Simulation summary

WAl<sub>4</sub>Sc<sub>2</sub>O<sub>12</sub> (R-3, No. 148), temperature: 300 | Boltzmann equation in PET-MAD, on a structure that the potential relaxed and DFT didn't | share of the lattice thermal conductivity that is tunnelling between modes at 300 K by the Boltzmann equation in a learned potential 11.57 % | share of the heat-carrying phonons' scattering that is by four-phonon collisions at 300 K by the Boltzmann equation in a learned potential 2.5 % | free path beyond which half of the heat is carried at 300 K by the Boltzmann equation in a learned potential 24.8 nm | lattice thermal conductivity along a at 300 K by the Boltzmann equation in a learned potential 7.07 W/(m K) | lattice thermal conductivity along b at 300 K by the Boltzmann equation in a learned potential 7.07 W/(m K) | lattice thermal conductivity along c at 300 K by the Boltzmann equation in a learned potential 5.84 W/(m K)
Cs4Te3S3 (P21/m), (11-1) surface | r2SCAN+rVV10 | surface energy 0.27 J/m²
InC<sub>3</sub>Br (R-3m, No. 166) | rev-vdW-DF2 | density 3.56 g/cm³ | energy above competing phases 80 meV/atom
Zn<sub>2</sub>MgN<sub>2</sub> (Ibca, No. 73) | r2SCAN | energy of formation -0.35 eV per atom
HfBeSi (P63/mmc) | PBEsol | net moment 0.00 μB per atom
dihafnium nitride (P4<sub>2</sub>/mnm, No. 136) | Meep, on r2SCAN | wire-grid extinction ratio at 365 nm 24.7 dB | wire-grid transmittance at 365 nm 66 %
MgCd2P2 (P3m1) | r2SCAN+rVV10 | density 4.72 g/cm³ | cohesive energy 2.58 eV/atom
wurtzite aluminum antimonide (P6<sub>3</sub>mc, No. 186), temperature: 300, bands: hse06, carriers: holes, doping: 19 | derived from HSE06 and from r2SCAN's bands fitted to HSE06's (with spin-orbit coupling) | computed band gap with spin-orbit coupling 1.39 eV [measured: AlSb (F-43m): band gap = 1.6 eV]
LaGaB<sub>2</sub>O<sub>6</sub> (R-3, No. 148), temperature: 300 | r2SCAN | lattice thermal conductivity along c at 300 K by the Boltzmann equation in r2SCAN 3.30 W/(m K)
Zr3B4N (R-3m) | r2SCAN | bulk modulus 247 GPa
In<sub>4</sub>CuSe<sub>6</sub> (P3<sub>1</sub>, No. 144), temperature: 300 | Boltzmann equation in PET-MAD, on a structure that the potential relaxed and DFT didn't | share of the lattice thermal conductivity that is tunnelling between modes at 300 K by the Boltzmann equation in a learned potential 17.48 % | share of the heat-carrying phonons' scattering that is by four-phonon collisions at 300 K by the Boltzmann equation in a learned potential 9.2 % | free path beyond which half of the heat is carried at 300 K by the Boltzmann equation in a learned potential 78.1 nm | lattice thermal conductivity along a at 300 K by the Boltzmann equation in a learned potential 1.00 W/(m K) | lattice thermal conductivity along b at 300 K by the Boltzmann equation in a learned potential 1.00 W/(m K) | lattice thermal conductivity along c at 300 K by the Boltzmann equation in a learned potential 1.19 W/(m K)
Zr3BeB5 (P-62m), spin-orbit: if heavy | r2SCAN | resistivity at 300 K of a square wire 8 nm wide in r2SCAN, with any correction for spin-orbit coupling 24.3 μΩ cm
Mn2FeO3 (P2) | self-consistent phonons (a learned potential corrected by r2SCAN+U, on DFT's structure as the potential relaxed it when warm) | temperature from which it is stable by SCPH in a potential corrected to r2SCAN+U 0.0 K | anharmonicity σ, without zero-point motion, at 300 K by SCPH in a potential corrected to r2SCAN+U 0.30 | static frequency of the softest mode that doubles the cell at 300 K by SCPH in a potential corrected to r2SCAN+U 60 cm⁻¹ | static frequency of the lowest optical mode at Γ at 300 K by SCPH in a potential corrected to r2SCAN+U 107 cm⁻¹ | static frequency of the lowest optical mode at Γ, if it's polar, at 300 K by SCPH in a potential corrected to r2SCAN+U 107 cm⁻¹ | lowest static frequency in the superlattice at 300 K by SCPH in a potential corrected to r2SCAN+U 60 cm⁻¹
PtOsZr<sub>2</sub>Sb<sub>2</sub> (P-4m2, No. 115) | PBEsol | net moment 0.00 μB per atom
Cu<sub>3</sub>AgO<sub>2</sub> (Ibam, No. 72), temperature: 900, bands: hse06, carriers: electrons, doping: 19 | AMSET without the carriers' screening of phonons (r2SCAN's bands fitted to HSE06's, with spin-orbit coupling) | Seebeck coefficient with 10¹⁹ electrons per cm³ at 900 K by AMSET -424 μV/K | peak power factor with electrons at 900 K by AMSET 8.6 μW/(cm K²) | peak power factor with electrons at 900 K by AMSET along the best axis 9.1 μW/(cm K²) | ratio of the best axis's peak power factor with electrons at 900 K by AMSET to the worst axis's at that doping 1.2 | peak figure of merit with electrons at 900 K for an assumed lattice 0.55
CdBeAs<sub>4</sub> (F222, No. 22), (131) surface plane | r2SCAN+rVV10 (remark: may be polar) | surface energy 0.70 J/m²